{"compound": "ScCu3S3", "space_group": "R-3", "method": "HSE06", "theoretical band gap Eg [eV]": 2.10, "measured": "ScCu3S3 (trigonal, P-3): band gap = 1.86 eV (thermal gap from conductivity)"}
{"compound": "chalcopyrite MgGeAs2", "method": "HSE06+D3", "theoretical band gap Eg [eV]": 1.78}
{"compound": "SrBi2Nb2O9", "space_group": "Cmc21", "method": "r2SCAN+rVV10", "theoretical band gap Eg [eV]": 2.76, "measured": "band gap = 3.43 eV (powder, UV-visible absorption edge)"}
{"compound": "PaRb2F7", "space_group": "C2/c", "method": "DD-RSH-CAM with spin-orbit coupling", "theoretical band gap Eg [eV]": 10.25}
{"compound": "chalcopyrite ZnSiAs2", "method": "evGW0", "theoretical band gap Eg [eV]": 1.96, "measured": "band gap = 1.7 eV (chalcopyrite, 300 K, direct)"}
{"compound": "MoO3", "space_group": "Pbcn", "method": "HSE06", "theoretical band gap Eg [eV]": 2.69, "measured": "MoO3 (Pnma): optical gap = 3.05 eV"}
{"compound": "4H-SiC", "method": "evGW0", "theoretical band gap Eg [eV]": 3.54, "measured": "band gap = 3.3 eV (4H, approximate)"}
{"compound": "Sc2SeS2", "space_group": "Fddd", "method": "HSE06", "theoretical band gap Eg [eV]": 1.53}
{"compound": "SmAgO2", "space_group": "R-3m", "method": "HSE06", "remark": "4f levels left out", "theoretical band gap Eg [eV]": 3.87}
{"compound": "NbAgK2S4", "space_group": "Fddd", "method": "HSE06", "theoretical band gap Eg [eV]": 3.07}
{"compound": "RhZnLa3S7", "space_group": "P63", "method": "HSE06", "theoretical band gap Eg [eV]": 1.90}
{"compound": "KNbSI4", "space_group": "C2", "method": "HSE06", "theoretical band gap Eg [eV]": 1.88}